Computed values

Q: What does r2SCAN give for cubic yttrium scandate (Pm-3m)?
A: The energy relative to the R-3c phase is 408.9 meV/atom.

Task: estimate the HSE06 result for PbBi2ZrO6 (R32).
Answer: computed E_gap 1.82 eV

Task: estimate the AM05 result for hexagonal Ca2Y2CAs2 (P-6m2) (remark: doubtful).
Answer: electronic DOS in a window of about ±0.2 eV centered on the Fermi energy 0.106 states/eV per atom

Task: estimate the PBE result for wurtzite SiGe (P63mc) (-2% uniaxial strain along [1-100]).
Answer: average strain perpendicular to the loading direction 0.353 %

Task: estimate the PBE result for cubic CdHF (F-43m).
Answer: computed minimum direct energy gap 2.363 eV

Task: estimate the WC result for cubic Fe3Li (Pm-3m).
Answer: magnetization M 1.41 μ_B/atom

Q: What does PBE give for tetragonal CaTiO3 (I4/mcm)?
A: The V/N is 11.5 Å³ per atom.
Measurements on it find a volume of 11.76 Å³/atom (298 K, diffraction).

Task: estimate the PBE+D3(BJ) result for monoclinic ScTaCl8 (P2) (-1% biaxial strain in the (001) plane).
Answer: unit cell dimension a 6.069 Å, mass density 3.226 g cm⁻³, mean nearest-neighbour (NN) spacing 2.340 Å, smallest first-neighbour distance of chlorine 2.258 Å, longest Cl–X distance (X = first-shell neighbor) 2.535 Å and strain perpendicular to the (001) plane 0.403 %

Q: What does PET-OMAD-S (machine-learned potential) give for monoclinic Hf3Zr3N4 (C2/m)?
A: The compression modulus is 188 GPa.

Q: What does PBEsol give for trigonal InGa5P6 (P3m1)?
A: The elastic constant C13 is 36.24 GPa, the elastic constant C33 is 181.1 GPa, the elastic constant C44 is 38.42 GPa, the VRH Poisson's ratio is 0.254, the empirically estimated Vickers hardness is 7.176 GPa and the polycrystalline longitudinal sound velocity is 5.791 km s⁻¹.

Q: What does PBE give for rhombohedral SrZrSb2 (R-3m)?
A: The lowest zone-center optical phonon frequency (negative if imaginary) is 100.6 1/cm.

Task: estimate the PET-OMat-S (machine-learned potential) result for TaNbCo6 (P-6m2) (+0.75% uniaxial strain along [11-20]).
Answer: strain energy Es 0.526 meV/atom and applied uniaxial stress (σ > 0 for tension) 1.911 GPa

Q: What does PBE+D3(BJ) give for rhombohedral In2SeS (R3m) (-0.75% uniaxial strain along [0001])?
A: The average strain perpendicular to the loading direction is 0.126 %.

Q: What does r2SCAN+D3(BJ)-ATM give for MgTe (Fm-3m) (started as rocksalt)?
A: The V/N is 25.9 Å³ per atom.
Measurements on MgTe (P63mc) find a volume of 33.00 Å³/atom (diffraction).

Q: What does optB88-vdW give for hexagonal MoReSe4 (P-6m2) (at 6 GPa)?
A: The electronic DOS in a window of about ±0.2 eV centered on the Fermi energy is 0.463 states/eV per atom.

Q: What does CHGNet 0.3.0 (machine-learned potential) give for cubic perovskite lanthanum manganite (at 2 GPa)?
A: The V/N is 12.1 Å³ per atom.
Experiment gives LaMnO3 (Pnma) at ambient pressure a volume of 12.24 Å³/atom (298 K, diffraction).

Task: estimate the MACE-MPA-0 (machine-learned potential) result for trigonal TiMoN2 (P-3m1) (+1% uniaxial strain along [1-100]).
Answer: strain energy Es 1.350 meV/atom and applied uniaxial stress (σ > 0 for tension) 4.315 GPa

Q: What does r2SCAN give for tetragonal SrPbHf2O6 (P4/mmm) (remark: doubtful)?
A: The average electron effective mass is 0.81 m0.

Q: What does SevenNet-0 (machine-learned potential) give for trigonal TaNbN2 (P-3m1)?
A: The V/N is 11.0 Å³ per atom.

Task: estimate the SevenNet-l3i5 (machine-learned potential) result for γ′-tetracobalt nitride (+2.4% uniaxial strain along [111], other dimensions held).
Answer: strain energy Es 4.700 meV/atom and applied uniaxial stress (σ > 0 for tension) 5.945 GPa

Task: estimate the PBE result for InAu7O4 (C2/m).
Answer: average electron effective mass 0.74 m0

Task: estimate the SevenNet-0+D3(BJ) (machine-learned potential) result for orthorhombic SnSiO4 (Cmmm) (-0.75% biaxial strain in the (001) plane).
Answer: strain energy Es 1.435 meV/atom and average in-plane normal stress (+ tensile, − compressive) -3.071 GPa

Task: estimate the PBE result for trigonal Ba2SrO3 (P-3m1) (remark: without LO-TO splitting).
Answer: highest optical phonon frequency at Γ 392 1/cm

Q: What does HSE06@PBE give for tetragonal gold(I) iodide (P42/ncm)?
A: The computed minimum direct energy gap is 2.505 eV.

Q: What does TPSS give for cadmium telluride?
A: The G_VRH is 13.21 GPa, the VRH Young's modulus is 35.18 GPa, the elastic constant C11 is 45.54 GPa, the elastic constant C12 is 29.53 GPa and the elastic constant C44 is 18.48 GPa.
Experimentally, CdTe (F-43m) has a shear modulus of 14.2 GPa, a Young's modulus of 38 GPa (polycrystal, 298 K), a C11 of 53.3 GPa (cubic, single crystal, 300 K, ultrasonic or resonance frequency), a C12 of 36.8 GPa (cubic, single crystal) and a C44 of 19.9 GPa (cubic, single crystal).

Task: estimate the PBE result for orthorhombic WTi3Si4 (Pmm2) (-0.5% biaxial strain in the (001) plane).
Answer: longest Ti–X distance (X = first-shell neighbor) 2.996 Å and strain perpendicular to the (001) plane 0.532 %

Q: What does PBE0@PBE give for rhombohedral molybdenum disulfide (at 1 GPa)?
A: The computed E_gap is 1.80 eV.

Task: estimate the PBEsol result for trigonal MgNi2O3 (P-3m1) (-3% biaxial strain in the (0001) plane).
Answer: largest on-site spin moment 1.558 μ_B, strain energy Es 17.41 meV/atom and average in-plane normal stress (+ tensile, − compressive) -10.31 GPa

Task: estimate the PBE result for tetragonal Fe5B2Si (I4/mcm) (-2.4% biaxial strain in the (001) plane) (remark: doubtful).
Answer: strain energy Es 11.90 meV/atom

Task: estimate the GFN1-xTB (tight binding) result for cubic divanadium carbide (Fd-3m) (remark: without LO-TO splitting).
Answer: highest optical phonon frequency at Γ 502 1/cm

Task: estimate the PBE result for a two-dimensional (2D) nanosheet of bismuth sulfide.
Answer: average electron effective mass 0.15 m0

Q: What does PBEsol give for monoclinic Ta2MoC3 (C2/m) (+0.75% uniaxial strain along [001])?
A: The electronic DOS in a window of about ±0.4 eV centered on the Fermi energy is 0.398 states/eV per atom, the strain energy Es is 0.883 meV/atom and the applied uniaxial stress (σ > 0 for tension) is 3.602 GPa.